Computed values

hybrid DFT (HSE06) gives Pb2Hg2STe3 in C2/m a computed band gap of 0.00 eV. TM predicts that Tl5Sn3 in P4/mmm, #123 has a DOS within ~0.2 eV of EF of 0.488 states/eV per atom. DFT (r2SCAN) predicts that SnPbTi2O6 in Amm2 has an electron band mass of 0.99 m₀. OFR2 gives indium monoselenide in I4/mmm, #139 ((001) in-plane biaxial strain of -0.5%) a DOS within ~0.2 eV of EF of 0.124 states/eV per atom, a ΔE vs. the undeformed cell of 0.570 meV atom⁻¹ and a mean in-plane stress (negative in compression) of -0.604 GPa. Measurements on C6H2B2Cl2O4 (P-1) at ambient pressure find a volume of 13.04 Å³/atom (100 K, diffraction). r²SCAN+D3(BJ) predicts that C6H2B2Cl2O4 in P-1, #2 (at a pressure of 1 GPa) has a cell volume per atom of 11.9 A^3/atom. rev-vdW-DF2 gives AgGaP2Se6 in P-31c, #163 ((0001) in-plane biaxial strain of -1%) a ΔE vs. the undeformed cell of 1.824 meV atom⁻¹ and a mean in-plane stress (negative in compression) of -1.196 GPa. HSE12 predicts that La2YBiTe2 in Imm2, #44 (+2.4% strain applied along the [001] axis) has a DOS within ~0.2 eV of EF of 0.407 states/eV per atom, a ΔE vs. the undeformed cell of 3.222 meV atom⁻¹ and a uniaxial stress (tension positive) of 1.304 GPa. BLYP gives Sc3HfAg4 in P4/mmm a ΔHf of -0.21 eV per atom. DFT-PBEsol predicts that CaNa2I4 in C2/m, #12 has a computed band gap of 3.26 eV. DFT (r2SCAN) predicts that FePb2C6P6 in P-3, #147 has an electron band mass of 0.42 m₀. DFT (r2SCAN) predicts that MoB in I41/amd (+3% uniaxial strain along [001]) has a DOS within ~0.2 eV of EF of 0.330 states/eV per atom, a ΔE vs. the undeformed cell of 13.05 meV atom⁻¹ and a uniaxial stress (tension positive) of 13.08 GPa. PET-OMat-S (machine-learned potential) predicts that Ta2MoGe2Si4 in C222, #21 has a compression modulus of 177 GPa. When unstrained GaN (zincblende, F-43m) is measured, the electron mass is 0.15 m_e (band edge). DFT-PBEsol predicts that beta-gallium nitride ([110] axis strained by +1.6%, remaining dimensions unchanged) has an electron band mass of 0.15 m₀. DFT (r2SCAN) predicts that MgHg3Se3Te in Pmm2 has a ΔHf of -0.35 eV per atom. DFT-PBEsol gives Hf4NbN4 in I4/m, #87 a compression modulus of 256 GPa. DD-PBE0 predicts that C28H30O2S2 in P-1, #2 (at a pressure of 1.5 GPa) has a computed Eg^dir of 2.288 eV.